Al2AuCuO4 (No. 187) | r²SCAN | ρ_calc: 7.46 g/cm^3 | formation energy ΔEcp relative to the most competing phases: 77 meV/atom | cohesive energy per atom: 5.42 eV atom⁻¹
Lu2Si2O7 (No. 96) | DD-r2SCANH with spin-orbit coupling | calculated energy gap: 8.71 eV [experiment: Lu2Si2O7 (C2/m): optical gap = 7.15 eV (10 K, exciton peak in synchrotron VUV luminescence excitation)]